DFT results

Crystal, Space group, Case, Theory, Remark, Magnetic moment [μ_B/atom], experimental value
MoClI₃, P6₃mc, on the lattice of HfClI3, B1WC, -, 0.40, -
L12-ordered CoPt₃, -, -1% uniaxial strain along [001], LDA (VWN), -, 0.68, unstrained Co0.25Pt0.75 (Pm-3m): saturation moment per atom 0.61 μB
plutonium monoantimonide (PuSb), P4/mmm, -, hybrid DFT (HSE06), doubtful: it relaxed to a cell whose proportions differ from the given one's by over 8%, 2.72, "PuSb (Fm-3m): saturation moment per atom 0.34 μB (single crystal, 5 K, SQUID magnetization)"
Fe₇Pd₉, I4/mmm, -0.5% biaxial strain in the (110) plane, DFT (r2SCAN), not the ground state, 0.28, -
Co2NiAl, Fm-3m, -0.8% uniaxial strain along [111], SCAN, -, 0.75, -
CaVMnP₂, I-4m2, -, hybrid DFT (HSE06), doubtful, 0.40, -
RuGaCl₆, R-3, +1.5% biaxial strain in the (0001) plane, DFT-PBEsol, -, 0.12, -
Zr₅PtFe₄, P4/mmm, spins ferromagnetic, rMS-RPBEl, -, 0.20, -
VPd₆Au₂, C2/m, -, hybrid DFT (HSE06), "doubtful: the run may have ended in a false, metastable or unconverged electronic or spin state", 0.22, -
Zr₂FeAl₃, R-3m, spins tetrahedral, DFT-PBEsol, -, 0.00, -
Ce₂PdIn₈, P4/mmm, -1.5% uniaxial strain along [100], DFT (r2SCAN), -, 0.19, -
LuNi5, P6/mmm, +3% uniaxial strain along [0001], DFT (r2SCAN), -, 0.31, -